formula  space group  system  theory  remark  result  measured
CoPtNiSi6  P3m1, no. 156  -  MACE-MPA-0 (machine-learned potential)  -  bulk elastic modulus 162 GPa  -
Cr3Fe3Sn2  P-6m2, no. 187  -1% [0001] uniaxial strain  GGA-PBE  -  mean transverse strain ε_trans 0.291 %  -
GaAl7P8  R3m  +1% biaxial strain in the (11-20) plane  PET-MAD-S 1.6+D3(BJ) (machine-learned potential)  -  strain energy Es 2.247 meV per atom; average in-plane normal stress (+ tensile, − compressive) 1.740 GPa  -
BiSbS2  P3m1, no. 156  -  PET-MAD-S 1.6 (machine-learned potential)  doubtful: it includes the strain energy of another functional's geometry  heat of formation -0.25 eV atom⁻¹  -
Ge2SiN4  Pm, no. 6  -  AM05  doubtful  hole effective mass (harmonic mean over directions) 5.715 m_e  -
SbNb2AsO10  Pm, no. 6  same cell size and shape as SbNb2VO10  GGA-PBE  doubtful  DOS within ~0.4 eV of EF 0.112 states/eV per atom  -
Pt4S7Te  R3m  -  GGA-PBEsol  -  conduction-band effective mass 0.35 m_e  -
AlGaN2  P3m1  -  GGA-PBEsol  -  GH 112.9 GPa; polycrystalline Young's modulus (Hill) 284.2 GPa; elastic modulus C11 363.2 GPa; elastic modulus C12 132.6 GPa; elastic modulus C13 97.77 GPa  -
MnGa4  Im-3m, no. 229  -  MS2  -  heat of formation -0.20 eV atom⁻¹  -
delta-HfN  -  5 GPa  GGA-PBE  -  atomic volume 11.5 Å^3/atom  HfN (Fm-3m) at ambient pressure: volume = 11.53 Å³/atom (diffraction)
willemite-II Si3N4  I-43d, no. 220  -  PBE+D3(BJ)  -  orientationally averaged electronic relative permittivity εr,∞ 4.665  Si3N4 (amorphous): electronic permittivity = 3.8
InGaS2  P6_3mc, no. 186  -  PET-OMAD-S+D3(BJ) (machine-learned potential)  -  bulk elastic modulus 41 GPa  -
HfMoC2  R-3m  -  GGA-PBEsol  -  atomic volume 11.0 Å^3/atom  -
TaW3S7Se  P3m1, no. 156  (0001) biaxial strain, ε = +3%  DFT-LDA  -  DOS within ~0.4 eV of EF 0.184 states/eV per atom  -
Eu3Pt7C2  R-3m  -  PBE+U  -  heat of formation -0.35 eV atom⁻¹  -
MgZnTi2O6  R3  -  PET-MAD-S 1.6 (machine-learned potential)  -  atomic volume 10.3 Å^3/atom  -
Sr2TiZrO6  P4/mmm, no. 123  1.5 GPa  GGA-PBEsol  -  atomic volume 12.9 Å^3/atom  -
GaSc2B3Sb6  P3m1  -  r²SCAN  -  mass density 5.540 g/cc; mean distance to the closest neighbouring atom 2.429 Å; lattice parameter along the a axis 3.716 Å; c-axis length 23.13 Å; ⟨d⟩ from the Sc site to its 4 NNs 2.937 Å  -
CoPt2Ni  P3m1, no. 156  (0001) biaxial strain, ε = +1.5%  GGA-PBEsol  -  net spin moment 0.81 μ_B/atom  -
W2Se3Te  -  sheet  GGA-PBE  doubtful  ionization potential 4.75 eV  -
MnFeP2  Pmn21  -  GGA-PBEsol  -  lattice parameter along the a axis 2.949 Å; lattice parameter b 5.181 Å; c-axis length 5.779 Å; mass density 6.497 g/cc; mean distance to the closest neighbouring atom 2.222 Å; minimum distance from Mn to its nearest neighbors 2.221 Å  -
Sn2CGe  R3m  -  DFT-LDA  -  atomic volume 21.8 Å^3/atom  -
WMoN2  P-3m1, no. 164  +3% [0001] uniaxial strain  PET-OMat-S (machine-learned potential)  -  strain energy Es 17.49 meV per atom; uniaxial tensile stress (negative in compression) 17.75 GPa  -
PbTiO2S  P4/mmm  -  GGA-PBE  -  atomic volume 15.7 Å^3/atom  -